First-principles data

## chalcopyrite copper indium telluride, Ge_Cu, 1 out of 8
HSE06 hybrid DFT results
calculated largest eigenvalue gap in the neighborhood of the Fermi level: 0.632 eV
calculated gap between the highest occupied and lowest unoccupied levels: 0.000 eV
experimental value: undoped CuInTe2 (I-42d): band gap 0.95 eV

## LiCN (lithium cyanide) (Pnma, No. 62)
DFT-LDA results
remark: doubtful: it includes the strain energy of another functional's geometry
E_form: -0.24 eV atom⁻¹
experimental value: formation enthalpy -121 kJ/mol

## Ni6Zn2Ge (P-62m, No. 189), neutral O_i, 27-atom supercell, elemental reference states
r2SCAN meta-GGA results
defect formation energy: 0.30 eV

## ZrRuFeSn (F-43m, No. 216), (110) face, 6.7 Å slab
DFT (PBEsol) results
remark: doubtful
near-Fermi-level density of states (DOS, window half-width ≈ 0.2 eV): 1.077 states/eV per atom
electron spin polarization in an energy window around EF: -38.15 %
maximum spin magnetic moment on a single atom: 1.969 μ_B

## In5GaP6 (C222), neutral In vacancy (site 3 of 3), 24-atom cell, from the pure elements
DFT-LDA results
remark: doubtful: it includes the strain energy of another functional's geometry
defect formation energy: 4.22 eV

## Zr2S3Se (C2/m, No. 12), two-dimensional crystal, 1 layer thick
HSE03 results
calculated band-gap energy: 1.46 eV

## Ti5Te (Cmmm), (100) surface, 8.1 Å film
DFT-LDA results
E_vac − EF: 3.86 eV

## AgAl (P4/mmm, No. 123), (100) face, 12.8 Å slab
SOGGA results
remark: doubtful: it includes the strain energy of another functional's geometry
surface energy per unit area: 1.22 J/m²

## Mg3Rh2Zn4 (C2/m)
PET-OMat-S (machine-learned potential) results
E_form: -0.34 eV atom⁻¹

## Fe7Rh (Im-3m, No. 229), neutral Vac_Fe (next to 8 Fe), 32-atom supercell
r2SCAN meta-GGA results
near-Fermi-level density of states (DOS, window half-width ≈ 0.4 eV): 0.617 states/eV per atom
electron spin polarization in an energy window around EF: -57.02 %
net spin magnetic moment per cell: 78.56 μ_B
maximum spin magnetic moment on a single atom: 3.076 μ_B

## KAg3ZrSeS3 (R3m, No. 160)
LAK results
remark: doubtful: the cell and its end members may not have kept one structure
mixing enthalpy with respect to P-43m KAg3ZrSe4 and P-43m KAg3ZrS4: -2.465 meV atom⁻¹

## Mg4Ag3In (P4/mmm), neutral In vacancy, 64-atom cell, from the pure elements
r2SCAN meta-GGA results
defect formation energy: 0.46 eV

## CaCu2As2 (Cmme, No. 67), Ag_Cu (5-fold site), 1 out of 12
MACE-MPA-0 (machine-learned potential) results
substitution energy: 0.53 eV

## La4PbGeI4 (C2/m, No. 12)
r²SCAN+D3(BJ) results
effective mass of electrons: 0.42 m0

## TaTi3Mo5 (Cm, No. 8)
DFT (PBEsol) results
near-Fermi-level density of states (DOS, window half-width ≈ 0.4 eV): 1.077 states/eV per atom
mixing enthalpy with respect to Fmmm Ti4Mo5 and Fmmm Ta4Mo5: 2.002 meV atom⁻¹

## SrLaIr (P3m1, No. 156), neutral Vac_Ir, 27-atom supercell
r2SCAN meta-GGA results
average nearest-neighbor outward relaxation at the defect site: 0.112 Å
max. displacement of host atoms: 0.158 Å

## Fe7Co5Ni2 (P4/mmm, No. 123), Pt_Fe (site 4 of 4), doped with 14.3% platinum
PBEsol+DMFT results
max. long-lived d moment (PM state): 2.496 μ_B
max. instantaneous d moment: 2.725 μ_B

## ScZr7 (Immm, No. 71)
PET-OMAD-S (machine-learned potential) results
Voigt–Reuss–Hill shear modulus: 28.30 GPa
E_Hill: 76.00 GPa
Poisson's ratio (Voigt–Reuss–Hill average): 0.343
longitudinal acoustic velocity (polycrystalline average): 4.329 km s⁻¹
polycrystalline shear wave velocity: 2.117 km s⁻¹
Debye characteristic temperature from elastic data: 250.9 K

## Cu3Nb2O8 (P-1), Ta substituting for Cu (site 1 of 2), 1 in 6
r²SCAN+D3(BJ) results
remark: not the ground state
calculated largest eigenvalue gap in the neighborhood of the Fermi level: 1.026 eV
calculated gap between the highest occupied and lowest unoccupied levels: 0.000 eV
experimental value: Cu3Nb2O8 (P-1): band gap 2.5 eV (film, 145 nm, 295 K, UV-vis absorption edge)

## V3B4 (Immm), (010) surface, 4.5 Å film
DFT (PBEsol) results
surface energy per unit area: 4.50 J/m²

## TiVO4 (C2/m)
DFT (PBEsol) results
magnetic moment: 0.17 μB per atom

## MgPb2S3 (Immm), (100) surface, 7.9 Å film
r2SCAN meta-GGA results
E_vac − E_CBM: 2.84 eV

## BaCa4Zn (P4/mmm, No. 123), neutral B_i, 24-atom supercell, elemental reference states
PET-MAD-S 1.6 (machine-learned potential) results
defect formation energy: 0.88 eV

## Pd6InBi2, (10-10) film, about 13 Å thick (on the ordered crystal's own axes)
SCAN+rVV10 results
calculated band-gap energy: 0.00 eV